HSEsol run on Ba2Mg4Ni2ZnCd (P4mm) (remark: doubtful) finished: DOS within ~0.4 eV of E_F = 0.514 states/eV per atom
r²SCAN+D3(BJ) run on C38H40Cl6N6O2S2 (P-1), under 2 GPa (remark: doubtful: the cell isn't fully relaxed) finished: electron effective mass m* = 0.89 m0
DFT (LDA) run on Pb4ZnSeTe4 (R3m) finished: calculated band-gap energy = 0.21 eV
DFT-r2SCAN run on AlB2-type vanadium diboride, (0001)-plane biaxial strain: -1.6% finished: volume per atom = 7.6 Å³ per atom; vs experimental value: unstrained VB2 (P6/mmm): volume 7.82 Å³/atom (diffraction)